Volume: calculated and measured

Sr2Ga2S5 (Pbca)
- calculated, r²SCAN+rVV10: 23.14 Å³/atom
- calculated, DFT-r2SCAN: 23.59 Å³/atom
- experiment: 23.40 Å³/atom (diffraction)

bcc Ta
- calculated, PBE0: 18.12 Å³/atom
- calculated, r²SCAN+D3(BJ)-ATM+SOC: 17.93 Å³/atom
- calculated, DFT-PBE: 18.29 Å³/atom
- calculated, DFT (LDA): 17.19 Å³/atom
- calculated, DFT-r2SCAN: 18.1 Å³/atom
- experiment: 18.06 Å³/atom (diffraction)
- experiment: 18.01 Å³/atom (diffraction)

LaCuOS (P4/nmm)
- calculated, DFT-PBEsol: 16.23 Å³/atom
- calculated, DFT-HSE06: 16.98 Å³/atom
- calculated, DFT-r2SCAN: 16.89 Å³/atom
- calculated, DFT (LDA): 15.77 Å³/atom
- calculated, DFT-PBE: 17.08 Å³/atom
- experiment: 17.00 Å³/atom (diffraction)

PtC10N2H10Cl4 (C2/m)
- calculated, r²SCAN+rVV10+SOC: 11.34 Å³/atom
- calculated, PET-MAD-S 1.6+D3(BJ) (machine-learned potential): 11.34 Å³/atom
- calculated, r²SCAN+D3(BJ): 11.43 Å³/atom
- calculated, r²SCAN+rVV10: 11.33 Å³/atom
- calculated, rVV10: 11.61 Å³/atom
- experiment: 11.74 Å³/atom (173 K, diffraction)

Tb3Se4 (I-43d)
- calculated, r²SCAN+rVV10: 23.26 Å³/atom
- calculated, DFT-r2SCAN: 23.45 Å³/atom
- experiment: 23.60 Å³/atom (diffraction)

KLuW2O8 (C2/c)
- calculated, DFT-PBE: 13.37 Å³/atom
- calculated, DFT-HSE06: 12.98 Å³/atom
- calculated, DFT-r2SCAN: 12.85 Å³/atom
- calculated, PBE+D3: 13.01 Å³/atom
- calculated, PBE0: 12.97 Å³/atom
- experiment: 12.85 Å³/atom (293 K, diffraction)
- experiment: 12.78 Å³/atom (293 K, diffraction)

C6H10Cl2Cu2N2O2 (C2/c)
- calculated, r²SCAN+rVV10: 11.26 Å³/atom
- experiment: 11.85 Å³/atom (100 K, diffraction)

C8H8INO4S (P-1)
- calculated, r²SCAN+rVV10: 11.08 Å³/atom
- experiment: 11.80 Å³/atom (296 K, diffraction)

Co3Cr4(PO4)6 (P-1)
- calculated, r²SCAN+rVV10: 10.65 Å³/atom
- calculated, r²SCAN+U: 10.81 Å³/atom
- experiment: 10.71 Å³/atom (diffraction)

SrAu3Ge (P4/nmm)
- calculated, SevenNet-0 (machine-learned potential): 23.18 Å³/atom
- calculated, DFT-PBE: 22.82 Å³/atom
- calculated, DFT-HSE06: 22.36 Å³/atom
- calculated, DFT-r2SCAN: 22.14 Å³/atom
- calculated, DFT-PBEsol: 21.51 Å³/atom
- experiment: 21.61 Å³/atom (173 K, diffraction)

orthorhombic langbeinite-type K2Cd2(SO4)3
- calculated, DFT-r2SCAN: 14.08 Å³/atom
- experiment: 14.04 Å³/atom (diffraction)

DyCrO3 (Pnma)
- calculated, DFT-PBE: 11.08 Å³/atom
- calculated, DFT-r2SCAN: 10.87 Å³/atom
- calculated, r²SCAN+rVV10: 10.77 Å³/atom
- calculated, r²SCAN+U: 10.91 Å³/atom
- calculated, PBE+U: 11.36 Å³/atom
- experiment: 10.97 Å³/atom (diffraction)
- experiment: 11.01 Å³/atom (diffraction)